Q: What does HSE give for potassium tetrasilicate wadeite?
A: The calculated VBM–CBM gap is 6.6 eV.

Q: What does an optimally tuned hybrid with spin-orbit coupling give for Rb5Li6B11O22 in C2 (on the r2SCAN structure)?
A: The calculated VBM–CBM gap is 8.3 eV.

Task: estimate the HSE result for orthorhombic Sr2Bi2O5 in Pnma (on the r2SCAN structure).
Answer: calculated VBM–CBM gap 3.2 eV

Q: What does evGW0 give for cubic barium stannate (on the r2SCAN structure)?
A: The calculated VBM–CBM gap is 3.2 eV.
When it is measured, the band gap is 2.97 eV (cubic perovskite, single crystal, 300 K, STEM-EELS).

Q: What does LAK give for monoclinic Na2In2SiS6 in Cc?
A: The calculated VBM–CBM gap is 3.0 eV.
Measurements on it find a band gap of 3.27 eV (monoclinic).

Task: estimate the LC-ωPBE result for orthorhombic Cs2Hg3S4 in Ibam (on the r2SCAN+rVV10 structure).
Answer: calculated VBM–CBM gap 7.9 eV
Measurements on Cs2Hg3S4 (Ibam) find a band gap of 2.81 eV (direct).

Task: estimate the HSE06+D3 result for langbeinite-type thallium cadmium sulfate (remark: D3 may have made this false).
Answer: calculated VBM–CBM gap 6.0 eV

Q: What does HSEsol give for cubic rhodium triarsenide in Im-3?
A: The calculated VBM–CBM gap is 0.0 eV.

Q: What does MS2 give for rock-salt CaS in Fm-3m?
A: The calculated VBM–CBM gap is 2.9 eV.
Experimentally, it has a band gap of 4.5 eV.

Q: What does an optimally tuned hybrid give for orthorhombic Ba3Tb2P4S16 in Pbcn (on the r2SCAN structure) (remark: 4f levels left out)?
A: The calculated VBM–CBM gap is 4.2 eV.

Q: What does HSE06+D3 give for wolframite-type MgMoO4 in P2/c?
A: The calculated VBM–CBM gap is 4.1 eV.
When MgMoO4 (C2/m) is measured, the band gap is 4.97 eV (single crystal, optical absorption edge).

Q: What does MS2 give for cotunnite (lead chloride)?
A: The calculated VBM–CBM gap is 4.1 eV.
In the lab, it shows a band gap of 4.86 eV (probably a direct gap, at an unstated temperature, from optical spectra, on microcrystals embedded in NaCl).

Task: estimate the LC-ωPBE result for rhombohedral bismuth telluride (on the r2SCAN+rVV10 structure).
Answer: calculated VBM–CBM gap 4.5 eV
In the lab, it shows a band gap of 0.15 eV (rhombohedral tetradymite, spectroscopy).

Q: What does r²SCANh give for rock-salt BaSe in Fm-3m?
A: The calculated VBM–CBM gap is 2.9 eV.
Experiment gives it a band gap of 3.42 eV (NaCl structure, 2 K, indirect, X-Gamma).

Task: estimate the HSE06 with spin-orbit coupling result for Zn2MoO4(SeO3) in P21 (on the r2SCAN structure).
Answer: calculated VBM–CBM gap 5.3 eV

Task: estimate the AM05 result for tetragonal erbium orthovanadate in I41/amd (remark: 4f levels left out).
Answer: calculated VBM–CBM gap 2.9 eV